DFT results

Formula	Space group	System	Functional	Remark	Result	expt.
NaLiSb2F12	R-3m, #166	(10-10) in-plane biaxial strain of +0.8%	RPBE	doubtful	direction-averaged hole mass mh (harmonic mean) 5.107 m0	-
Ni3Cu3In2	R-3m	-	GGA-PBE	-	calculated VBM–CBM gap 0.00 eV	-
Ga2TeSe	-	sheet, -1% uniaxial strain in its plane, at right angles to a shortest lattice vector	GLLB-SC	-	calculated min. direct gap 2.084 eV	-
gamma-Si3N4	Fd-3m	-2.4% biaxial strain in the (001) plane	GFN1-xTB (tight binding)	-	cell volume per atom 8.7 Å3/atom	unstrained Si3N4 (P63/m): volume 10.39 Å³/atom (200 K, diffraction)
LiAuTe	P6_3/mmc, #194	-	HSEsol	-	calculated VBM–CBM gap 0.25 eV	-
Ta3Sn	Pm-3n	-	GGA-PBEsol	-	enthalpy of formation -0.08 eV per atom	-
ordered Sn0.5Si0.5O2	I4_1md, #109	-	GGA-PBEsol	-	average electronic part of the relative permittivity 4.023; long-wavelength refractive index n∞ averaged over polarisation directions 2.006; ne − no 0.081	-
HfGe2SiO8	C2/m	-	vdW-DF-C09	doubtful: it includes the strain energy of another functional's geometry	enthalpy of formation -2.46 eV per atom	-
L12 Pt3Ga	Pm-3m, #221	-	GGA-PBEsol	-	incompressibility 250 GPa	-
ZrWTe8	P422, #89	-	rVV10	-	density of states within about 0.2 eV of the Fermi energy 0.280 states/eV per atom	-
Bi2Pd	I4/mmm, #139	uniaxial [110] strain of -3.6%	PBE+D3(BJ)	-	lowest q = 0 optical phonon frequency ν_opt (minus sign if imaginary) 33.66 cm⁻¹	-
Au2In2SeS3	C2	-	GGA-PBEsol	-	incompressibility 33 GPa	-